Calculated properties

Crystal	Space group	System	Theory	Remark	Volume per atom [Å3/atom]	measured
SnCdTe2	P3m1	-1.5% biaxial strain in the (0001) plane	LDA	-	33.4	-
Ga2B2N2SbAs	Cm	-	PBEsol	-	13.8	-
Ag6AsPS8	Pm	-	PBEsol	-	21.2	-
B3N2P	Imm2	-1.5% biaxial strain in the (100) plane	GFN1-xTB (tight binding)	-	7.6	-
rock-salt GaTe	Fm-3m	+0.75% biaxial strain in the (001) plane	optB88-vdW	-	26.4	unstrained GaTe (C2/m): volume 29.94 Å³/atom (diffraction)
KNaTa2O6	Fm-3m	-4.5% biaxial strain in the (001) plane	r2SCAN	-	11.6	-
Pb4SSe2Te	R3m	-	AM05	-	38.4	-
Cd3HgSe3Te	Cm	-	HSE03	-	30.7	-
HfZr2Zn3Al6	C2/m	-	HSE03+SOC	-	16.8	-
CsIO3	R3m	-	r2SCAN	-	20.6	volume 20.37 Å³/atom (296 K, diffraction)
BaGeAs2O8	C2/m	-1% biaxial strain in the (001) plane	PBEsol	-	13.7	-
YRhF6	R-3	-	PBEsol	doubtful	15.6	-